Simulation summary

Se in No. 51, +2.4% biaxial strain in the (100) plane, other dimensions held; r²SCAN+D4 (remark: doubtful); avg. Fermi velocity vF 11.11 10⁵ m/s
Fe6CoPt in No. 123, +1.6% biaxial strain in the (100) plane; PW91; density of states N(E) averaged over approximately EF ± 0.2 eV 0.639 states/eV per atom; spin polarization P close to the Fermi level -39.46 %; largest local magnetic moment (spin contribution) 2.754 Bohr magnetons
Heusler Co2MnSi in No. 225; MACE-MPA-0 (machine-learned potential); longitudinal acoustic velocity (polycrystalline average) 6.641 km s⁻¹; polycrystalline shear wave velocity 3.721 km s⁻¹; θD from elastic constants 554.2 K; vs experimental value: Debye temperature 520 K (calorimetric, low-temperature specific heat)
GeC7 in No. 215, +0.5% biaxial strain in the (001) plane; HSEsol; calculated bandgap energy 3.19 eV
HfO2 in No. 164, +3.6% shear strain between [11-20] and [0001]; PET-OMat-S+D3(BJ) (machine-learned potential); strain energy 0.445 meV per atom; shear stress component 0.285 GPa
GeBi4Te7 in No. 164, -1.5% uniaxial strain along [0001]; HSE06 hybrid DFT; calculated Eg^dir 0.644 eV; vs experimental value: unstrained GeBi4Te7 (P-3m1): band gap 0.21 eV (powder, temperature dependence of resistivity in the intrinsic region)
Ga3Al3As5Sb in No. 8, +2% biaxial strain in the (001) plane; GGA-PBE; strain energy 8.171 meV per atom; half-trace of the in-plane stress tensor (compression negative) 2.579 GPa
NbC in No. 194; GGA-PBE; crystallographic density Dx 7.334 g/cc; mean nearest-neighbour distance 2.285 Å; cell length a 3.146 Å; lattice constant c 5.544 Å; ⟨d⟩ from the Nb site to its 6 NNs 2.285 Å; vs experimental value: NbC (cubic, Fm-3m): density 7.82 g/cm³ (298 K)
Al3AsSb2 in No. 119; PET-OMAD-S (machine-learned potential); bulk modulus B0 54 GPa
GeSi5C6 in No. 156; GGA-PBEsol; crystallographic density Dx 3.722 g/cc; mean nearest-neighbour distance 1.892 Å; cell length a 3.105 Å; lattice constant c 15.24 Å; ⟨d⟩ from the Ge site to its 4 NNs 1.942 Å
CdZn3S4 in No. 156; GGA-PBE (remark: without LO-TO splitting); highest optical phonon frequency at Γ 326 cm-1
ScInN2 in No. 166, at 4 GPa; GGA-PBEsol; calculated Eg^dir 2.600 eV
ZnSiN2 in No. 156, -1% uniaxial strain along [0001]; WC; volume 10.4 Å^3/atom
Si7Ge in No. 215; Tersoff (force field); volume 20.3 Å^3/atom
Sn2Ge2SeTe3 in No. 8, -1.5% uniaxial strain along [001]; HSE06@PBE; calculated bandgap energy 0.45 eV
Mo2MnSi in No. 225; GGA-PBEsol (remark: not the ground state); volume 13.5 Å^3/atom
orthorhombic LaLuO3, at 4 GPa; PET-MAD-S 1.6 (machine-learned potential); volume 14.0 Å^3/atom
PbSnSTe in R3m, +2.4% biaxial strain in the (11-20) plane; GGA-PBE; strain energy 5.297 meV per atom; half-trace of the in-plane stress tensor (compression negative) 1.257 GPa
HfZrTi2Si8 in C222, +3.6% shear strain between [100] and [001]; GGA-PBEsol; density of states N(E) averaged over approximately EF ± 0.4 eV 0.344 states/eV per atom; strain energy 6.521 meV per atom; shear stress component 3.870 GPa
TaSbV2O10 in P4, +1.6% biaxial strain in the (001) plane; GGA-PBEsol; strain energy 1.909 meV per atom; half-trace of the in-plane stress tensor (compression negative) 1.954 GPa
TbYAl4 in No. 191, -2.4% biaxial strain in the (11-20) plane; MACE-MPA-0 (machine-learned potential); volume 20.1 Å^3/atom
AuInSn2 in P-3m1; PET-OMat-S (machine-learned potential); polycrystalline shear modulus in the Voigt-Reuss-Hill approximation 6.76 GPa; E_VRH 18.85 GPa; c11 44.10 GPa; c12 33.43 GPa; c13 25.07 GPa; c33 28.04 GPa
H2CoO2 in No. 164, -1% biaxial strain in the (0001) plane; LDA+U; spin polarization P close to the Fermi level -100 %; largest local magnetic moment (spin contribution) 2.653 Bohr magnetons
TiCoCu2 in P4mm, +1% biaxial strain in the (001) plane; GGA-PBEsol; strain perpendicular to the (001) plane -0.799 %
SnBiSbTe4 in No. 119; GGA-PBEsol; volume 33.4 Å^3/atom
MgZnGeO4 in I212121, +2.4% uniaxial strain along [010], other dimensions held; GGA-PBE; strain energy 2.412 meV per atom; σ (uniaxial, tension positive) 2.996 GPa
LaIn6 in No. 125, +1.5% uniaxial strain along [100]; PET-OMat-S (machine-learned potential); strain energy 1.032 meV per atom; σ (uniaxial, tension positive) 0.776 GPa
Pt3NiSi4 in Pm; PET-OMat-S (machine-learned potential); lowest zone-center optical phonon frequency (negative if imaginary) 41.43 cm-1
AlCo3 in No. 187; r2SCAN meta-GGA; calculated bandgap energy 0.00 eV
Al4SeS3 in No. 156; PET-OMat-S+D3(BJ) (machine-learned potential); lowest zone-center optical phonon frequency (negative if imaginary) -33.43 cm-1
Mo2SeTe3 in No. 156, +0.5% uniaxial strain along [11-20]; rev-vdW-DF2; average transverse strain -0.099 %
WMoTe4, two-dimensional crystal, +6% uniaxial strain along a shortest lattice vector; GGA-PBE; electron band mass 0.39 m_e